Calculations on BiPS$_4$Te$_2$ [P1] with HSE06 yield a theoretical band gap of 1.68 eV.

With HISS, we obtain for the Ta-Mn compound Ta$_4$Mn [I4/m] (remark: without LO-TO splitting) a highest zone-center phonon frequency of 275 cm⁻¹.

With HSE06, we obtain for AgCu2MnSe4 [Aem2] a net magnetic moment of 0.25 μB per atom.

As measured, P (Cmce) has a volume of 19.03 Å³/atom (293 K, diffraction). With rev-vdW-DF2, we obtain for P [Cmme] a volume of 18.3 Å³ per atom.

Calculations on Cd4Zn3S6Se [R3m] with PBEsol yield a mean electron effective mass of 0.12 electron masses.

With r2SCAN+D3(BJ), we obtain for V$_5$Se$_2$ (vanadium selenide) [I4/mmm] a lattice constant a of 3.108 Å, a lattice constant c of 21.96 Å, a density of 6.458 g/cm³ and a mean distance to the nearest neighbour of 2.546 Å.

With r2SCAN+D3(BJ), we obtain for C$_4$H$_6$O$_2$Se$_2$ [P-1] a volume of 11.4 Å³ per atom.

Calculations on the Hf-Zr-Co compound HfZr$_2$Co$_9$ [R-3m] (+2% biaxial strain parallel to (0001)) with PBEsol yield a volume of 12.8 Å³ per atom.

Calculations on the Cr-Pd-Ag compound CrPd$_9$Ag$_2$ [P4/mmm] (in the ferromagnetic phase) with vdW-DF-cx (remark: doubtful: it includes the strain energy of another functional's geometry) yield a formation energy of -0.03 eV per atom.

Calculations on La3B2C2O2 [C2/m] with r²SCAN yield a mean distance from the O site to its first shell of neighbours of 1.499 Å.

With PET-MAD-S 1.6 (machine-learned potential), we obtain for Br$_6$CaSi [R-3] an elastic constant C44 of 20.15 GPa, a Poisson's ratio (Hill average) of 0.252, a longitudinal speed of sound in a polycrystal of 3.354 km/s, a transverse speed of sound in a polycrystal of 1.932 km/s and an elastic Debye temperature of 208.6 K.

Calculations on AlAs$_3$BGa [Cm] with SCAN yield a hole mass (harmonic mean over directions) of 0.193 m_e.

With HSE06, we obtain for AgCd2GaO4 [Aem2] a theoretical band gap of 0.61 eV.

With r2SCAN+rVV10+SOC, we obtain for PbGeBr4 [P2/m] a volume of 31.9 Å³ per atom.

Calculations on C$_6$H$_8$Cl$_2$N$_2$Pd [P2/c] with B3LYP yield a theoretical smallest direct gap of 3.354 eV.

Calculations on MgBi$_2$O$_4$ (magnesium bismuth oxide) [C2/m] with HSE06 yield a volume of 14.6 Å³ per atom.